First-principles data

When Li2TiI6 in R-3 is calculated with r²SCAN+rVV10+SOC, the calculated band gap is 0.7 eV.
When MgHfZnGa in Pmmm is calculated with r²SCAN+SOC, the heat of formation is -0.3 eV per atom.
We ran GGA-PBEsol on Ba<sub>4</sub>AsSe<sub>2</sub>F in P2/m (remark: doubtful) and found that its one-third of the trace of the high-frequency dielectric tensor is 6.860 and its isotropically averaged refractive index n(λ → ∞) is 2.619.
We ran PET-OMat-S (machine-learned potential) on Ga<sub>3</sub>AlP<sub>3</sub>As in R3m and found that its cell volume per atom is 22 Å³ per atom.
When Ba4CuAuO4Cl2 in C2/m is calculated with HSE, the calculated band gap is 3.5 eV.
We ran HSE on MgCdSn<sub>2</sub>P<sub>2</sub>As<sub>2</sub> in P1 (-1.5% strain applied along the [100] axis) and found that its cell volume per atom is 26 Å³ per atom.
We ran optB88-vdW on B19 MoRh (+3% shear, axes [100] and [001]) and found that its density of electronic states g(E) within roughly 0.2 eV on either side of the Fermi level is 0.803 states/eV per atom, its ⟨v<sub>F</sub>⟩ is 4.828 10⁵ m/s, its strain-induced change in total energy is 4.483 meV atom⁻¹ and its shear stress is 3.372 GPa.
When AlCoCuNi in Pmmm is calculated with r²SCAN, the density of electronic states g(E) within roughly 0.2 eV on either side of the Fermi level is 0.652 states/eV per atom, the ⟨v<sub>F</sub>⟩ is 2.693 10⁵ m/s, the spin polarization P close to the Fermi level is -56.05 %, the isotropic shear modulus μ (Hill approximation) is 73.48 GPa, the Young's modulus (Voigt–Reuss–Hill average) is 192.5 GPa and the largest local spin magnetic moment μ<sub>spin</sub> is 1.226 μB.
We ran r²SCAN-L on InGa3As4 in Amm2 and found that its cell volume per atom is 26 Å³ per atom.
When LuCoPO in P4/nmm (ε<sub>biax</sub> = +1.5% in the (001) plane, all other strains zero) is calculated with r²SCAN+rVV10, the density of electronic states g(E) within roughly 0.2 eV on either side of the Fermi level is 0.213 states/eV per atom, the spin polarization P close to the Fermi level is 31.87 %, the largest local spin magnetic moment μ<sub>spin</sub> is 0.575 μB, the strain-induced change in total energy is 6.415 meV atom⁻¹ and the average in-plane normal stress (+ tensile, − compressive) is 4.892 GPa.
When AuPd<sub>2</sub>Al<sub>4</sub> in Cmmm is calculated with vdW-DF3-opt1, the calculated band gap is 0.0 eV.
We ran DFT-LDA on FeIr2Mg3 in P4/mmm (remark: not the ground state) and found that its density of electronic states g(E) within roughly 0.2 eV on either side of the Fermi level is 0.782 states/eV per atom, its spin polarization P close to the Fermi level is -65.42 % and its largest local spin magnetic moment μ<sub>spin</sub> is 2.416 μB.
When Hf<sub>2</sub>Ga in I4/mmm is calculated with r²SCAN, the density is 11.96 g cm⁻³, the mean NN distance is 2.900 angstrom, the a is 3.336 angstrom, the c-axis lattice parameter is 10.64 angstrom and the ⟨d⟩ from the Hf site to its 14 NNs is 3.157 angstrom.
When CuF<sub>2</sub> in Cmce is calculated with r²SCAN+D3(BJ), the maximum zone-centre vibrational frequency of the computational cell is 561.1 cm⁻¹ and the largest local spin magnetic moment μ<sub>spin</sub> is 0.790 μB. Experiment gives CuF2 (P21/c) an ordered moment of 0.75 μB (for Cu, at 1.9 K, by neutron diffraction, on a powder).
When InGeSb in P2<sub>1</sub>3 (at the lattice parameters of AuGeSb) is calculated with PET-OMAD-S (machine-learned potential), the lowest zone-center optical phonon frequency (negative if imaginary) is -41.62 cm⁻¹.
We ran HSE06+BSE on Rb2SCl6 in Fm-3m (on the lattice of Rb2SeCl6) and found that its exciton binding energy (lowest direct state) is 1.186 eV and its energy of the first bright exciton is 2.374 eV.
We ran DFT-LDA on Ba<sub>2</sub>Y<sub>2</sub>O<sub>5</sub> in C2/m (remark: doubtful: it includes the strain energy of another functional's geometry) and found that its heat of formation is -3.5 eV per atom.
We ran GGA-PBEsol on AlGeSb in R-3m (remark: without LO-TO splitting) and found that its ω<sub>max</sub>(Γ) is 374 cm⁻¹.
We ran GGA-PBEsol on BaSr<sub>3</sub>Bi<sub>2</sub>O in Immm and found that its effective mass of electrons is 0.19 m0.
We ran r²SCAN on La<sub>2</sub>SnSe in R-3m and found that its heat of formation is -1.6 eV per atom.
We ran BEEF-vdW on BeSe in P42/mnm and found that its heat of formation is -0.7 eV per atom.
When HfTiNbN<sub>3</sub> in I4mm is calculated with r²SCAN, the heat of formation is -1.7 eV per atom.
When Ta2Pb in I4/mmm (-2.4% biaxial strain in the (110) plane) is calculated with GGA-PBEsol, the cell volume per atom is 19 Å³ per atom.
When SbN<sub>9</sub> in R-3 (8 GPa) is calculated with HSE06+D3(BJ), the cell volume per atom is 12 Å³ per atom.
We ran GGA-PBEsol on Zr<sub>2</sub>Ni<sub>2</sub>Si in Immm and found that its intrinsic resistivity at 300 K is 51 μΩ cm.
We ran GGA-PBEsol on MgYNi<sub>2</sub>Si<sub>2</sub> in P-3m1 (remark: without LO-TO splitting) and found that its ω<sub>max</sub>(Γ) is 367 cm⁻¹.
When TiCoPtGa in I-4m2 (8 GPa) is calculated with r²SCAN, the density of electronic states g(E) within roughly 0.2 eV on either side of the Fermi level is 0.263 states/eV per atom and the ⟨v<sub>F</sub>⟩ is 2.731 10⁵ m/s.
We ran HSE on TlSbF<sub>6</sub> in R-3 and found that its cell volume per atom is 18 Å³ per atom.
We ran GGA-PBEsol on Ca<sub>4</sub>YScS<sub>6</sub> in C2/m and found that its Debye temperature from elastic constants is 473.6 K.
We ran GGA-PBEsol on SrGe<sub>2</sub> in I4<sub>1</sub>/amd and found that its heat of formation is -0.5 eV per atom.
When Al<sub>3</sub>NAs<sub>2</sub> in I-4m2 (+0.75% strain applied along the [110] axis) is calculated with HSE, the calculated band gap is 1.0 eV.
When Ta<sub>3</sub>Ge<sub>2</sub>Sn in P3m1 is calculated with GGA-PBEsol, the cell volume per atom is 21 Å³ per atom.